crystal, space group, system, functional, calculated band gap [eV], measured
Ti₃MoCN₃, R3m, -, HSE06, 0.00, -
TiSSe, P21/m, -, r²SCAN+rVV10, 0.00, -
Al3InO4, Amm2, -, evGW0@r²SCAN, 3.82, -
TaNbMo₄, P3̄m1, -, rSCAN, 0.00, -
BaSrMo₂O₈, Pm, -, PBEsol, 3.83, "BaSrMo2O8 (alloy, I41/a): band gap 4.71 eV (nanostructure, UV-visible absorption)"
SrPb4S5, Immm, -, DD-r²SCANH, 1.62, -
ZnGeO3, Amm2, +2% uniaxial strain along [010], HSE06, 3.30, -
ε-FeSi, P2₁3, "(001) biaxial strain, ε∥ = +3%, ε⊥ = 0", HSE06, 1.42, unstrained FeSi (P213): band gap 0.06 eV (electrical transport)
Cs2SnHgBr6, R-3, -, GW (G0W0 from HSE06), 1.31, -
BeHgMg2Se4, R3m, on the lattice of BeHgMg2S4, sX-LDA, 1.88, -
RbKMg2Sb2, P4mm, -, PBEsol, 1.20, -
Hg2Mg2Se3Te, P-4m2, -1.6% biaxial strain in the (100) plane, v2-sregTM, 0.49, -